ZnBi2F8 (C2/m, no. 12) by r2SCAN meta-GGA -> volume per atom 14.4 Å3/atom
In3ErDy2Te6 (C2/m, no. 12) by r2SCAN+rVV10 -> volume per atom 32.9 Å3/atom
Zr2PdPtCu2In2 (P-4m2) by r2SCAN meta-GGA -> volume per atom 17.2 Å3/atom
RbAg2VCl8 (P-1) by r2SCAN+rVV10 -> volume per atom 24.4 Å3/atom
SnZnNb6 (Cmmm, no. 65) by r2SCAN meta-GGA -> volume per atom 17.9 Å3/atom
SnHfK2S4 (P2/m, no. 10) by r2SCAN+rVV10 -> volume per atom 24.6 Å3/atom
nickelbischofite (NiCl2·6H2O) by r2SCAN+U+rVV10 -> volume per atom 9.1 Å3/atom; vs experiment: volume = 9.38 Å³/atom (4 K, diffraction)
Cr3ZnNa4O8 (R-3m, no. 166) by r2SCAN+U -> volume per atom 10.2 Å3/atom
NpBi3Rb3S8 (R-3m, no. 166) by r2SCAN+rVV10 -> volume per atom 29.9 Å3/atom
PdTh2 (I4/mcm, no. 140) by r2SCAN meta-GGA -> volume per atom 26.6 Å3/atom; vs experiment: volume = 26.48 Å³/atom (diffraction)
AlMnLi2S4 (P2/m, no. 10) by r2SCAN meta-GGA -> volume per atom 16.1 Å3/atom
CrNi2Ir (I-4m2) by r2SCAN meta-GGA -> volume per atom 11.9 Å3/atom
Li2SrSiS4 (I-42m) by r2SCAN meta-GGA -> volume per atom 20.5 Å3/atom
RhPbLi4O6 (C2, no. 5) by r2SCAN meta-GGA -> volume per atom 10.1 Å3/atom
TaAgZn2 (P4/mmm) by r2SCAN meta-GGA -> volume per atom 15.6 Å3/atom
C15H13F (Cc, no. 9) by r2SCAN+rVV10 -> volume per atom 9.1 Å3/atom
Y5Si4 (Pnma) by r2SCAN meta-GGA -> volume per atom 23.4 Å3/atom
FeNiMgLaO6 (Pc, no. 7) by r2SCAN+U -> volume per atom 10.7 Å3/atom
AlGaIr2Co2Hf2 (P-4m2, no. 115) by r2SCAN meta-GGA -> volume per atom 14.8 Å3/atom
TaNa2Cl6 (P2_1/c, no. 14) by r2SCAN+rVV10 -> volume per atom 23.6 Å3/atom
Fe2ScSi2 (Pbcm, no. 57) by r2SCAN meta-GGA -> volume per atom 13.2 Å3/atom; vs experiment: volume = 13.44 Å³/atom (diffraction)
Pt2RuNb3 (Pmma, no. 51) by r2SCAN meta-GGA -> volume per atom 16.1 Å3/atom
PbFePuO6 (P-31c) by r2SCAN+U -> volume per atom 14.7 Å3/atom
AuLaS2 (Pc, no. 7) by r2SCAN+rVV10 -> volume per atom 27.8 Å3/atom